DFT results

1. (1 0 0) monoclinic MgZn2O3 surface (No. 5), 9.7 Å thin film: PET-OMAD-S (machine-learned potential) surface energy 1.22 J/m2
2. tetragonal Hf4CN2 (No. 139): WC density of states N(E) averaged over approximately E_F ± 0.2 eV 0.450 states/eV per atom
3. Pd3PtTe4, (10-10) film, about 7 Å thick, with S for the outermost Te: DFT (LDA) (remark: doubtful) density of states N(E) averaged over approximately E_F ± 0.2 eV 0.726 states/eV per atom
4. monoclinic ordered InP0.2As0.8 (No. 8), In-site Ge (site 2 of 5), site fraction 1/15: DFT-PBE calculated ε(lowest unoccupied) − ε(highest occupied) 0.000 eV
5. γ-TiCu (P4/nmm), (110) surface, 6.6 Å film: DFT-PBE density of states N(E) averaged over approximately E_F ± 0.2 eV 1.021 states/eV per atom
6. Mg6ZnS7 (R-3m): DFT-PBEsol lattice parameter along the a axis 3.647 angstrom, c 62.47 angstrom
7. (11-20) rhombohedral PdAu surface (No. 166), 7.0 Å thin film: rSCAN (remark: doubtful: it includes the strain energy of another functional's geometry) surface energy 1.39 J/m2
8. Pb2SSe (Pmmm), neutral Se-on-S antisite, under +0.75% of biaxial strain in the (100) plane ({110} on the underlying cubic axes), 32-atom cell, from the pure elements: DFT-PBEsol defect formation enthalpy ΔH_f -0.02 eV
9. rhombohedral ordered Sn0.125Ge0.25Si0.625 (No. 160), neutral Ge-on-Sn antisite defect, 32-site supercell: DFT-PBE mean outward displacement of first-shell atoms from the defect site -0.116 angstrom, maximum host-atom displacement 0.130 angstrom
10. Al (Fm-3m), (110) surface, 5.7 Å film: DFT-PBEsol work function φ 4.21 eV [observed: work function 4.3 eV (fcc, (110) face, ultraviolet photoemission)]
11. r-BN (R3m), sheet, 1 layer: PBE0@PBE calculated energy band gap 6.33 eV [observed: BN (R3m): optical gap 6.15 eV (film, 1 layer, 4 K, deep-UV reflectance contrast)]
12. In2AsSb (P3m1), neutral Cu interstitial, 36-atom cell, from the pure elements: DFT (LDA) (remark: doubtful: it includes the strain energy of another functional's geometry) defect formation enthalpy ΔH_f 1.11 eV
13. ordered In0.5Ga0.5S0.5Se0.5, nanosheet: DFT-PBEsol average two-dimensional elastic modulus E_2D 63.53 N/m
14. SrGa2H2 (P-3m1), Zr substituting for Sr, 1 in 8: DFT-PBE lattice parameter along the a axis 4.380 angstrom, c 4.668 angstrom, doped-site bond distance d_avg, averaged over the 6 nearest neighbours 2.202 angstrom, relative change in volume per atom -3.831 %
15. rhombohedral ordered MgSn0.5Ge0.5O3 (No. 146): DFT-PBE lattice parameter along the a axis 5.180 angstrom, c 14.02 angstrom
16. monoclinic ordered Ge2.5Si0.5N4 (No. 6), Ge-site Bi (site 1 of 5), site fraction 1/10: B3LYP calculated ε(lowest unoccupied) − ε(highest occupied) 0.000 eV